According to DFT-PBE, PdPtSi₂ (Cc, monoclinic) (+1% biaxial strain in the (010) plane) has a density of states within about 0.4 eV of the Fermi energy of 0.259 states/eV per atom, an energy relative to the unstrained structure of 2.145 meV atom⁻¹ and a mean in-plane stress σ∥ (positive = tensile) of 2.276 GPa.

According to PET-OMAD-S+D3(BJ) (machine-learned potential), CdSe₂Zn (P-4m2, tetragonal) has a ΔE relative to Pmc21 of 2.29 meV atom⁻¹.

At the DFT-PBEsol level, a 2D sheet of NbS₂Se₂W (+1% uniaxial strain along a shortest lattice vector, other dimensions held) (remark: doubtful) shows a work function Φ of 5.46 eV.

At the PW91 level, NiSi (Pmmn) (+3.6% biaxial strain in the (001) plane) shows a density of states within about 0.2 eV of the Fermi energy of 0.306 states/eV per atom, an average Fermi velocity of 5.515 10⁵ m/s, an energy relative to the unstrained structure of 28.39 meV atom⁻¹ and a mean in-plane stress σ∥ (positive = tensile) of 10.16 GPa.

According to DFT-HSE06, a 2D sheet of MoSeTe has an electron affinity (EA) of 3.49 eV.

At the DFT-PBE level, Cr2CN (R-3m) (spins ferromagnetic) shows a net spin moment of 0.85 μB per atom.

At the SevenNet-0 (machine-learned potential) level, Ni₇PtSi₄ (P-3m1, trigonal) (at 5 GPa) shows a mean atomic volume of 11.2 A^3/atom.

According to vdW-DF, HfO₆Pb₂Ti (Pmm2, orthorhombic) has a mean atomic volume of 14.4 A^3/atom.

At the DFT-PBE level, Al₂As₂InP (Imm2, orthorhombic) (+1.2% biaxial strain in the (010) plane) shows a lowest ω_opt(Γ) (< 0 if imaginary) of 76.32 cm-1.

At the PBEsol+U level, O₆SnSr₂Ti (P4/mmm, tetragonal) (at 3 GPa) shows a mean atomic volume of 12.6 A^3/atom.

At the HSE06@PBE level, Zr2GeSiO8 (C2/m) shows a theoretical Eg (direct) of 3.281 eV.

At the DFT (LDA) level, Cd₆S₃Se₂Te (Cm, monoclinic) shows a lattice parameter a of 15.61 Å, a unit-cell edge length b of 4.219 Å, a c lattice constant of 10.04 Å, a D_calc of 5.510 g cm⁻³, an average nearest-neighbor distance ⟨dNN⟩ of 2.541 Å and an interaxial angle β in the conventional cell of 105.6 deg.

At the DFT-PBE level, Ni₁₆Si₇Y₆ (Fm-3m, cubic) shows a largest single-site spin moment (m_max) of 0.000 Bohr magnetons.

According to SevenNet-0 (machine-learned potential), rocksalt SrTe (+1.5% biaxial strain in the (001) plane) has an energy relative to the unstrained structure of 3.236 meV atom⁻¹ and a mean in-plane stress σ∥ (positive = tensile) of 0.875 GPa.

At the DFT-PBEsol level, HfSn3O8 (P-42m) (at 2 GPa) shows a mean atomic volume of 11.2 A^3/atom.

According to DFT-PBEsol, NiAs-type MgTe (-1% biaxial strain in the (10-10) plane) has a static dielectric constant of 18.2. Measurements on unstrained MgTe (β, wurtzite, P63mc) find a static permittivity of 6.1.

According to MACE-MPA-0 (machine-learned potential), Ca₂NaNb₃O₁₀ (P4/mmm, tetragonal) (remark: without LO-TO splitting) has a highest optical phonon frequency at Γ of 918 cm-1.

At the PET-OMat-S (machine-learned potential) level, AlCuPt (F-43m, cubic) shows an E_f of -0.45 eV atom⁻¹.

According to MACE-MPA-0 (machine-learned potential), N₆Sc₅Y (C2/m, monoclinic) has a K0 of 181 GPa.

At the SevenNet-0 (machine-learned potential) level, MgS₄Zn₃ (Pmm2, orthorhombic) (+3% biaxial strain in the (001) plane) shows a mean atomic volume of 21.4 A^3/atom.

According to PET-OMat-S (machine-learned potential), NbRu₂Ti (P4/mmm, tetragonal) (-2.25% uniaxial strain along [110], other dimensions held) (remark: without LO-TO splitting) has a highest optical phonon frequency at Γ of 300 cm-1.

According to MACE-MPA-0 (machine-learned potential), BCo₂Mn (Pnma, orthorhombic) (remark: without LO-TO splitting) has a highest optical phonon frequency at Γ of 609 cm-1.

According to DFT-r2SCAN, AlGa₃P₃Sb (Amm2, orthorhombic) has a mean atomic volume of 22.4 A^3/atom.

At the MACE-MPA-0 (machine-learned potential) level, VGaP (P-62m) shows an E_f of -0.28 eV atom⁻¹.

According to DFT-PBEsol, MnPdTe₂ (P-3m1, trigonal) (-1% uniaxial strain along [0001]) has a mean atomic volume of 21.0 A^3/atom.

At the DFT-HSE06 level, a 2D sheet of CuF₂ shows a VBM depth below vacuum of 9.81 eV.

According to DFT-PBEsol, B2 TiCu (Pm-3m) (started as CsCl type) (remark: doubtful) has a density of states within about 0.2 eV of the Fermi energy of 1.938 states/eV per atom.

According to DFT-PBEsol, AlGaInP₃ (P3m1, trigonal) has a mean atomic volume of 21.9 A^3/atom.

According to DFT (LDA), O₂Si (P3₁21, trigonal) (+3.6% biaxial strain in the (0001) plane) has a theoretical band-gap energy of 5.54 eV. In experiments on unstrained O2Si (α-quartz, P3121), the band gap is 8.9 eV.

According to DFT-PBE, LuYO3 (P3m1) has a theoretical band-gap energy of 4.26 eV.

According to DFT-PBEsol, Al₂Ga₂N₃P (Pm, monoclinic) has an avg. NN distance at the P site (4 neighbors) of 2.241 Å.

According to DFT-r2SCAN, AgTi₃ (Pm-3m, cubic) has a mean atomic volume of 17.0 A^3/atom. In the lab, AgTi3 (P4/mmm) shows a volume of 17.31 Å³/atom (diffraction).